rhombohedral CrCl3 (R-3): theory against experiment

Band gap
- lab: 1.76 eV (optical gap, single crystal, low-temperature absorbance)
- calculated, DFT (LDA): 1.41 eV
- calculated, r²SCAN+U+rVV10: 2.63 eV
- calculated, DFT-r2SCAN: 2.39 eV
- calculated, mBEEF: 2.57 eV
- calculated, MS2: 2.83 eV
- calculated, PBEsol+DMFT: 2.06 eV
- calculated, rev-vdW-DF2+SOC: 1.60 eV
- calculated, PBE+D2: 1.63 eV
- calculated, GW (G₀W₀@r²SCAN): 4.32 eV
- calculated, r²SCAN+rVV10: 2.35 eV
- calculated, r²SCAN+U: 2.66 eV
- calculated, TPSS: 1.99 eV
- calculated, DFT-HSE06: 3.86 eV
- calculated, rVV10: 1.70 eV

Magnon bandwidth
- lab: 8 meV (highest magnon energy, at 5 K, by inelastic neutron scattering, on a single crystal)
- calculated, r²SCAN+U+rVV10: 20 meV
- calculated, r²SCAN+U+rVV10 fit to orders: 20 meV

Lattice constant a
- lab: 5.942 Å (rhombohedral layered, 225 K, hexagonal setting, single crystal diffraction)
- lab: 6 Å (FeCl3 type)
- lab: 5.947 Å (rhombohedral, powder, 100 K, hexagonal setting, neutron diffraction)
- calculated, r²SCAN+rVV10: 5.95 Å
- calculated, rev-vdW-DF2: 5.948 Å
- calculated, rVV10: 5.983 Å

Net moment
- lab: 0.75 μB (saturation moment per atom, rhombohedral low-temperature phase, in a saturating field, 2 K, magnetization)
- lab: 0.72 μB (saturation moment per atom, in a saturating field, magnetometry)
- calculated, rev-vdW-DF2+SOC: 0.75 μB/atom
- calculated, r²SCAN+U+rVV10: 0.75 μB/atom
- calculated, DFT-r2SCAN: 0.75 μB/atom
- calculated, vdW-DF-cx: 0.75 μB/atom
- calculated, MS2: 0.75 μB/atom
- calculated, optB88-vdW: 0.75 μB/atom
- calculated, vdW-DF-C09: 0.75 μB/atom
- calculated, rev-vdW-DF2: 0.75 μB/atom
- calculated, DFT (LDA): 0.75 μB/atom
- calculated, DFT-HSE06: 0.75 μB/atom
- calculated, LDA (VWN)+U: 0.75 μB/atom
- calculated, LAK: 0.75 μB/atom
- calculated, RPBE: 0.75 μB/atom
- calculated, mBEEF: 0.75 μB/atom

Lattice constant c
- lab: 17.333 Å (rhombohedral layered, 225 K, hexagonal setting, single crystal diffraction)
- lab: 17.26 Å (rhombohedral, powder, 100 K, hexagonal setting, neutron diffraction)
- calculated, r²SCAN+rVV10: 17.15 Å
- calculated, rVV10: 17.17 Å
- calculated, rev-vdW-DF2: 17.1 Å